First-principles data

compound	symmetry	case	expt.	theory	remark	magnetic moment [μ_B/atom]
IrRhCo8	P3m1	-1.5% biaxial strain in the (0001) plane	-	DFT (PBE)	-	1.40
CoPd	Cmmm	-2% uniaxial strain along [001]	unstrained CoPd (alloy, Fm-3m): saturation moment per atom = 1.165 μB (magnetic induction)	DFT (PBEsol)	-	1.08
cubic MnFCl	F-43m, #216	-	-	DFT (PBE)	not the ground state	1.67
rhombohedral Ni2HfTiO6	R3, #146	-	-	DFT (PBE)	-	0.40
alpha-Co	P63/mmc, #194	-	saturation moment per atom = 1.72 μB (single crystal, Magnetization curves down to 2.4 K)	DFT (PBEsol)	-	1.58
tetragonal WMoCo6	P4/mmm, #123	-	-	DFT (PBEsol)	-	0.16
alpha-FeSO4	-	-	-	LDA+U	-	0.67
orthorhombic Mg2NiGaO5	Ima2, #46	-	-	PBE+U	-	0.11
Cu2TiSnO6	R3	-	-	DFT (PBE)	-	0.20
Dy2O3	P-3m1	-	-	DFT (PBEsol)	-	2.00
CoVS2Br2	-	sheet	-	DFT (PBE)	-	0.33
tetragonal Ba2MnMoSe6	I4/m, #87	-	-	DFT (PBEsol)	not the ground state; doubtful: a reported test of magnetic order or of stability may not show what is said of it	0.28
tetragonal RuFe2Co	P4/mmm, #123	-	-	DFT (PBEsol)	-	1.84
orthorhombic MnTe	Cmc21, #36	-	-	optB88-vdW+U	-	0.00
orthorhombic KBiRu2O6	Imm2, #44	uniaxial ε_[001] = -4.5%, ε⊥ = 0	-	vdW-DF-C09	-	0.30
tetragonal SrCaRu2O6	P4/mmm, #123	pressure: 12 GPa	-	DFT (PBEsol)	doubtful	0.32
orthorhombic Li2CoCl4	Cmmm, #65	+1.5% uniaxial deformation along [010]	unstrained Li2CoCl4 (Cmmm): saturation moment per atom = 0.34 μB (powder, in a saturating field, 2.5 K, SQUID magnetisation at 70 kOe)	LDA (VWN)+U	-	0.43
tetragonal Fe2Co3Pt3	P4mm, #99	-1% uniaxial deformation along [100]	-	DFT-LDA	-	1.41
YReFe11	Imm2	-	-	DFT (PBE)	-	1.65
orthorhombic Lu5Cr6In11	Amm2, #38	-	-	DFT (PBE)	-	0.00
monoclinic CdMnS2	Cm, #8	-	-	rSCAN	-	0.00
CrTe2	-	sheet, uniaxially strained by -0.8% along a shortest lattice vector	-	DFT (PBEsol)	-	0.79
Ti2CrFeO6	P1	-	-	r2SCAN meta-GGA	-	0.00
orthorhombic HfNb2VO8	Cmmm, #65	uniaxial ε_[001] = +1.6%, ε⊥ = 0	-	r2SCAN meta-GGA	-	0.25